Calculated properties

MACE-MPA-0 (machine-learned potential) predicts that CuZn3Te4 in P-43m, no. 215 (ε_biax = -2% in the (110) plane) has a V/N of 28.6 Å3/atom. r²SCAN+SOC gives SrAg2Zn in R3m a V/N of 24.4 Å3/atom. DFT-PBEsol predicts that Zn4RhCu in I4/mmm, no. 139 has a V/N of 15.9 Å3/atom. SCAN+rVV10 predicts that Sc4P3Se in Pm-3m, no. 221 has a V/N of 19.0 Å3/atom. DFT (LDA) gives Pt2B in Fm-3m, no. 225 a V/N of 12.5 Å3/atom. PET-OMat-S (machine-learned potential) gives HfZrCrMo3 in R3m, no. 160 a V/N of 17.4 Å3/atom. PET-OMAD-S (machine-learned potential) gives 15R-zinc(II) sulfide (ε_biax = +1.6% in the (0001) plane) a V/N of 19.7 Å3/atom. Experimentally, unstrained ZnS (15-layer polytype, R3m) has a volume of 19.85 Å³/atom (diffraction). rMS-RPBEl predicts that NbIr2 in I4/mmm, no. 139 has a V/N of 15.6 Å3/atom. SCAN+rVV10 gives CoB in Cmcm a V/N of 7.5 Å3/atom. Measurements on CoB (Pnma) find a volume of 7.86 Å³/atom (diffraction). DFT-r2SCAN gives TiNb2GaC3 in R3m a V/N of 12.2 Å3/atom. vdW-DF3-opt2 gives CdI2-type silicon(IV) sulfide a V/N of 18.1 Å3/atom. Experimentally, SiS2 (I-42d) has a volume of 21.34 Å³/atom (diffraction). SevenNet-l3i5 (machine-learned potential) gives V5Pt in Cmmm a V/N of 13.9 Å3/atom.